Crystal	Symmetry	Method	Remark	Result	lab value
CaGaSiAs3	Cc	HSE	-	computed smallest direct band-gap energy Eg,dir 2.00 eV	-
Co3Sn3Ge3IrTe6	R-3	HSE	-	computed smallest direct band-gap energy Eg,dir 1.10 eV	-
CsRb2Ag2GaSeS3	P21/c	r²SCAN	-	computed smallest direct band-gap energy Eg,dir 2.46 eV	-
Sc3GaO6	R-3	HSE	-	computed smallest direct band-gap energy Eg,dir 6.37 eV	-
Na12Si3N8	C2	HSE	-	computed smallest direct band-gap energy Eg,dir 1.70 eV	-
CdCl2-type nickel dioxide	-	r²SCAN+U	-	computed smallest direct band-gap energy Eg,dir 1.92 eV	-
Cu3W2O9	Pnma	r²SCAN+U	-	computed smallest direct band-gap energy Eg,dir 2.27 eV	-
C29H4	P-1	r²SCAN	-	computed smallest direct band-gap energy Eg,dir 0.23 eV	-
NaAgTa2N4	P-3m1	HSE	-	computed smallest direct band-gap energy Eg,dir 2.59 eV; computed E_gap with SO coupling 2.02 eV; crystal density 9.00 g cm⁻³; formation energy with respect to competing phases 130 meV/atom	-
TlCu3In6SiTe13	R3	r²SCAN+rVV10	-	computed smallest direct band-gap energy Eg,dir 0.94 eV	-
PuV4O12	Pbcn	HSE	-	computed smallest direct band-gap energy Eg,dir 3.32 eV	-
Cs4VSe4	P42/nmc	HSE	-	computed smallest direct band-gap energy Eg,dir 1.95 eV; computed E_gap with SO coupling 1.79 eV	-
PtSn2Se6	R-3	HSE06+D3	-	computed smallest direct band-gap energy Eg,dir 1.80 eV; crystal density 7.26 g cm⁻³; formation energy with respect to competing phases -10 meV/atom	-
NaPO2F2	C2/c	HSE	-	computed smallest direct band-gap energy Eg,dir 7.46 eV	-
Ca3HgO4	R-3	HSE	-	computed smallest direct band-gap energy Eg,dir 2.74 eV	-
ZnPtO2	C2/m	HSE	-	computed smallest direct band-gap energy Eg,dir 2.55 eV; computed E_gap with SO coupling 1.24 eV; crystal density 10.73 g cm⁻³; formation energy with respect to competing phases 236 meV/atom	-
Cd2GaAsS2	Pmn2_1	HSE	-	computed smallest direct band-gap energy Eg,dir 1.43 eV; computed E_gap with SO coupling 1.41 eV	-
NdBO3	Pnma	HSE	4f levels left out	computed smallest direct band-gap energy Eg,dir 6.38 eV	-
half-Heusler HfNiSi	-	r²SCAN	-	computed smallest direct band-gap energy Eg,dir 1.43 eV	-
TlGdTi2O6	Cmc21	HSE	-	computed smallest direct band-gap energy Eg,dir 3.13 eV; computed E_gap with SO coupling 2.98 eV	-
GeTe2O8	C2/m	vdW-DF3-opt2	-	computed smallest direct band-gap energy Eg,dir 0.83 eV	-
BaAu2SiSe4	I222	r²SCAN	-	computed smallest direct band-gap energy Eg,dir 1.39 eV	-
γ-glycine (C2H5O2N)	P31	HSE	-	computed smallest direct band-gap energy Eg,dir 6.93 eV	optical gap = 4.86 eV (UV-vis transmission)
GeAs2S	Pmn2_1	HSE	-	computed smallest direct band-gap energy Eg,dir 0.95 eV	-
NdOF	Pnma	HSE	4f levels left out	computed smallest direct band-gap energy Eg,dir 6.66 eV; computed E_gap with SO coupling 6.50 eV	-
Mg3GaAlTe4	I-4m2	HSE	-	computed smallest direct band-gap energy Eg,dir 0.66 eV; computed E_gap with SO coupling 0.65 eV	-
Be2SnGeP4	P222_1	HSE	-	computed smallest direct band-gap energy Eg,dir 1.59 eV	-
Na3Ca3Mg3Sb2PTe3	P31m	r²SCAN	-	computed smallest direct band-gap energy Eg,dir 2.20 eV	-
Mg6Zn2NiO9	P-3m1	HSE	-	computed smallest direct band-gap energy Eg,dir 4.01 eV	-
phosphorus pentoxide	C2/c	HSE	-	computed smallest direct band-gap energy Eg,dir 7.44 eV	-
BaMg5As4	P-3m1	HSE	-	computed smallest direct band-gap energy Eg,dir 1.76 eV	-
ordered Ge0.5Si0.5	R-3m	HSE	-	computed smallest direct band-gap energy Eg,dir 1.56 eV; computed E_gap with SO coupling 0.93 eV; crystal density 3.91 g cm⁻³; formation energy with respect to competing phases 12 meV/atom	Ge0.5Si0.5 (alloy, amorphous): optical gap = 1.43 eV (film, hydrogenated a-Si,Ge:H, about 50 at.% Ge, magnetron sputtered, Tauc plot)